DFT results

crystal & space group & system & theory & remark & result & measured \\
\hline
monoclinic Cd$_{2}$STe & Pm & Ag$_\text{Cd}$ (site 4 of 6), 1 out of 12 & AM05 & doubtful: the moment doesn't fit the electron count, so bands are partly filled on this k-mesh & computed ε(lowest unoccupied) − ε(highest occupied) 0.000 eV & - \\
triclinic Cu$_{4}$SiGeS$_{6}$ & P1 & - & HSE06 & - & formation energy per atom -0.5 eV atom⁻¹ & - \\
monoclinic LuVO$_{4}$ & C2/c & Ga$_\text{V}$, 1 out of 4 & r2SCAN0 & doubtful & computed largest eigenvalue gap in the neighborhood of the Fermi level 3.152 eV & undoped LuVO4 (I41/amd): band gap 3.76 eV (optical absorption) \\
MgSc2Hf & P4/mmm & (110) surface, 11.3 Å film & HSE06 & - & computed E$_{g}$ 0.0 eV & - \\
tetragonal Pt$_{9}$AuCu$_{2}$ & P4/mmm & In$_\text{Au}$, 1 out of 4 & r2SCAN & - & a-axis lattice constant 3.902 Å; unit-cell parameter c 11.75 Å; doped-site bond distance d$_{avg}$, averaged over the 12 nearest neighbours 2.815 Å; volume change per atom 0.225 % & - \\
hexagonal YZrCu$_{2}$Ga$_{2}$ & P$\bar{6}$m2 & - & PBEsol & without LO-TO splitting & top zone-centre optical mode 237 cm-1 & - \\
In5NP3As & Cm & (010) surface, 4.0 Å film & r2SCAN & - & surface formation energy 0.5 J/m2 & - \\
trigonal Ta$_{3}$TiC$_{2}$Sn$_{2}$(11$\bar{2}$0) & P3m1 & 8.0-Å-thick slab & PBEsol & - & surface formation energy 2.3 J/m2 & - \\
orthorhombic SrHOI(010) & Pnma & 10.5-Å-thick slab & HISS & - & computed E$_{g}$ 4.7 eV & - \\
tetragonal Pd$_{9}$Au$_{2}$Zn & P4/mmm & - & r2SCAN+D3(BJ)+SOC & - & electronic density of states near the Fermi level (within about 0.4 eV) 0.990 states/eV per atom & - \\
orthorhombic Pb$_{5}$Se$_{4}$Te(001) & Immm & 10.9-Å-thick slab & LDA & doubtful: it includes the strain energy of another functional's geometry & surface formation energy 0.6 J/m2 & - \\
Y2BiO2 & I4/mmm & - & r2SCAN & - & electronic density of states near the Fermi level (within about 0.4 eV) 0.133 states/eV per atom & - \\
monoclinic Ta$_{7}$Mo & P2/m & Mo$_\text{Ta}$ (q = 0) (site 2 of 4), 32-atom host supercell, Ta-rich regime & OFR2 & doubtful: it includes the strain energy of another functional's geometry & ΔE$_{f}$ 0.0 eV & - \\
CsH$_{2}$N & - & thin (110)-oriented layer, thickness: approx. 10 Å, indexing: ordered cell, substitution: Li for outermost H & HSE06 & - & computed smallest valence-to-conduction band gap at the same k-point 0.670 eV & - \\
tetragonal Zr$_{2}$N$_{2}$O & I4/mmm & - & r2SCAN & - & computed E$_{g}$ 2.0 eV & - \\
Ir2Co2PbGeO12 & P31m & - & LDA & doubtful: it includes the strain energy of another functional's geometry & E$_{mix}$ (ref. IrCoPbO$_{6}$ and IrCoGeO$_{6}$, both P$\bar{3}$1m) -7.638 meV per atom & - \\
hexagonal La$_{3}$MnGaSe$_{7}$ & P6$_{3}$ & - & LDA & not the ground state & largest local magnetic moment (spin contribution) 4.563 μB & - \\
AuSn2Sb & R3m & - & PBEsol & - & computed E$_{g}$ 0.0 eV & - \\
PbSbO$_{2}$I & - & thin (110)-oriented layer, thickness: approx. 11 Å, indexing: ordered cell, substitution: Cl for outermost I & HSE06 & - & IP 6.3 eV & - \\
monoclinic VAlO$_{3}$(001) & P2$_{1}$/m & 14.0-Å-thick slab & PBEsol & not the ground state & computed E$_{g}$ 0.0 eV & - \\
tetragonal NbCrN(101) & P4/nmm & 8.3-Å-thick slab & HSE06 & - & electronic density of states near the Fermi level (within about 0.2 eV) 0.383 states/eV per atom & - \\
orthorhombic InGa$_{3}$PAs$_{3}$ & Pmm2 & - & TASK & - & computed largest eigenvalue gap in the neighborhood of the Fermi level 1.491 eV; computed ε(lowest unoccupied) − ε(highest occupied) 1.491 eV & - \\
orthorhombic Cd$_{3}$Hg$_{2}$Te$_{5}$ & Imm2 & - & PET-OMat-S (machine-learned potential) & - & atomic volume 37 Å3/atom & - \\
tetragonal MgLaRhGe$_{2}$(100) & I$\bar{4}$m2 & 6.2-Å-thick slab & HSEsol & - & electronic density of states near the Fermi level (within about 0.2 eV) 0.445 states/eV per atom & - \\
monoclinic CdZn$_{5}$S$_{6}$ & Cm & V$_\text{Zn}$ (q = 0) (site 4 of 5), 24-atom simulation cell, with respect to the elemental phases & PBEsol & doubtful & ΔE$_{f}$ 4.1 eV & - \\
orthorhombic BaScAuTe$_{3}$(110) & Cmcm & 4.2-Å-thick slab & r2SCAN & doubtful: the cells may differ in a second way, such as a distortion that only some of them made, so their differences needn't come from the stated change & IP 4.6 eV & - \\
monoclinic Ti$_{3}$VPdSi$_{3}$ & Pm & Vac$_\text{Pd}$ (q = 0), 32-atom simulation cell, with respect to the elemental phases & HSE06 & doubtful: it includes the strain energy of another functional's geometry & ΔE$_{f}$ 1.7 eV & - \\
MgScPtCu & F-43m & neutral Cu vacancy, 32-atom cell & PBEsol & - & electronic density of states near the Fermi level (within about 0.4 eV) 0.591 states/eV per atom & - \\
trigonal KIrS$_{2}$(11$\bar{2}$0) & P$\bar{3}$m1 & 3.7-Å-thick slab & r2SCAN & - & computed E$_{g}$ 0.5 eV & - \\
PbSnTe2 & P21/m & - & r2SCAN+rVV10 & - & computed E$_{g}$ 0.5 eV & - \\
Au$_{3}$Sn$_{2}$Sb & - & thin (110)-oriented layer, thickness: approx. 13 Å, indexing: ordered cell, substitution: Ge for outermost Sn & HISS & - & electron work function 4.8 eV & - \\
CuGeO$_{3}$ & - & V$_\text{Cu}$ (q = 0) in a sheet, 30 atoms per supercell & HSE12 & not the ground state; doubtful & computed largest eigenvalue gap in the neighborhood of the Fermi level 2.350 eV & - \\